Simulation summary

When NiAlPSe in R3m is calculated with PET-OMat-S (machine-learned potential), the ΔH_f is -0.37 eV atom⁻¹.

When In5P2AsSb2 in I-4m2 is calculated with PBEsol, the shear modulus (VRH average) is 24.72 GPa, the E_Hill is 64.21 GPa, the elastic constant C11 is 91.63 GPa, the elastic constant C12 is 26.97 GPa, the elastic constant C13 is 42.05 GPa and the elastic constant C33 is 73.59 GPa.

We ran PBEsol on Ti4TaPd3 intermetallic in P4/mmm (remark: without LO-TO splitting) and found that its highest-frequency Γ mode without LO–TO splitting is 249 cm-1.

When BiInSe3 in P21/m is calculated with PET-OMat-S (machine-learned potential), the ΔH_f is -0.44 eV atom⁻¹.

We ran AM05 on HfTiGe2O8 in Pmmm and found that its computed electronic band gap is 1.24 eV.

When the lithium barium zirconium sulfide Li2Ba2ZrS5 in C2/m is calculated with DSH, the computed E_g (direct) is 2.827 eV.

When the zirconium copper phosphide Zr2CuP in Amm2 is calculated with PET-OMat-S (machine-learned potential), the volume is 17.2 A^3/atom.

When PtPdCoNi3 in R3m is calculated with r2SCAN+rVV10, the volume is 12.1 A^3/atom.

When InHgBi2As2 in Pm is calculated with HSE12, the volume is 27.4 A^3/atom.

When AgZn2InSe4 in I-42m (on the lattice of AgZn2InS4) is calculated with HSE06, the computed E_g (direct) is 1.893 eV.

We ran PBEsol on the magnesium yttrium scandium arsenide MgY2ScAs in P4/mmm and found that its volume is 29.1 A^3/atom.

We ran r2SCAN on Mg4Nb2PdAu5 intermetallic in I4/mmm and found that its D(E) averaged from about 0.4 eV below to about 0.4 eV above E_F is 0.455 states/eV per atom, its highest Γ-point phonon frequency of the simulation cell is 306.8 cm-1 and its ΔH_mix relative to Mg2NbPd3 (P4/mmm) and Mg2NbAu3 (P4/mmm) is -0.333 meV/atom.

When Ni4SiGe in Imma is calculated with PBEsol, the min. optical phonon freq. at Γ (imag. as negative) is 64.41 cm-1.

We ran PBEsol on the calcium gallium telluride CaGa2Te4 in P-42m (remark: without LO-TO splitting) and found that its highest-frequency Γ mode without LO–TO splitting is 231 cm-1.

When ZnSiSb2 in I-42d is calculated with r2SCAN+D3(BJ)-ATM, the volume is 27.1 A^3/atom.

When Ti2TaNbRu4 intermetallic in P4/mmm is calculated with HSE06, the ΔH_f is -0.71 eV atom⁻¹.

When CaS (calcium sulfide) in P63/mmc (uniaxial strain ε = +1% along [11-20]) is calculated with MACE-MPA-0 (machine-learned potential), the volume is 23.9 A^3/atom. In experiments on unstrained CaS (Fm-3m), the volume is 23.03 Å³/atom (diffraction).

When KHCl2 in R-3m is calculated with r2SCAN, the volume is 30.7 A^3/atom.

When Ca3GaO in Pm-3m is calculated with r2SCAN, the volume is 21.8 A^3/atom.

We ran r2SCAN+D3(BJ) on the indium hafnium oxide In4HfO8 in C2/m (remark: doubtful) and found that its directionally averaged hole effective mass (harmonic mean) is 4.896 m₀.

When the lithium silver telluride LiAgTe in F-43m is calculated with RPA@r2SCAN (remark: doubtful: it includes the strain energy of another functional's geometry), the ΔH_f is -0.60 eV atom⁻¹.

When SrH2CdO2Cl2 in P3m1 is calculated with PBEsol, the B_0 is 44 GPa.

When AuSeH in P-1 is calculated with SCAN, the computed electronic band gap is 0.17 eV.

We ran r2SCAN+D3(BJ) on HgF in I4/mmm (at 2 GPa) and found that its min. optical phonon freq. at Γ (imag. as negative) is 44.92 cm-1.